hcp Fe in P63/mmc, (11-20) surface, 7.3 Å film
functional: PBEsol
remark: doubtful
surface formation energy: 4.18 J/m²
observed: Fe (δ, Im-3m): mean surface energy 2.22 J/m² (high temperature, near melting point)

trigonal PtSnHfSe₆ in P3m1
functional: PBE+D3(BJ)
computed gap between the highest occupied and lowest unoccupied levels: 0.000 eV

orthorhombic barium peroxide (BaO₂) in Immm, neutral vacancy on the Ba sublattice, under -1.6% of biaxial strain in the (100) plane, 24-atom cell
functional: PBEsol
mean radial displacement of the defect's first coordination shell (positive outward): 0.174 Å
largest displacement magnitude among host-lattice atoms: 0.333 Å

monoclinic potassium tantalate (KTaO₃) in C2/m
functional: PBEsol
volume: 15.7 Å3/atom
observed: KTaO3 (Pm-3m): volume 12.69 Å³/atom (298 K, diffraction)

trigonal SnSSe in P3m1
functional: r²SCAN0
computed largest energy gap near the Fermi level: 2.176 eV
computed gap between the highest occupied and lowest unoccupied levels: 2.176 eV
observed: SnSSe (alloy, P-3m1): band gap 1.59 eV (nanostructure, diffuse reflectance)

rhombohedral Al₃In₂As₄Sb in R3m
functional: PBE
ΔH_f: -0.30 eV per atom

zincblende cadmium sulfide, (110) surface, 8.2 Å film
functional: PBE+D3
CBM depth below vacuum: 4.06 eV
observed: CdS (P63mc): electron affinity 4.5 eV (approximate value)

orthorhombic MoW₂Si₆ in C222, Mo-site vanadium, 1 in 4
functional: PBEsol
ΔE_sub: -0.28 eV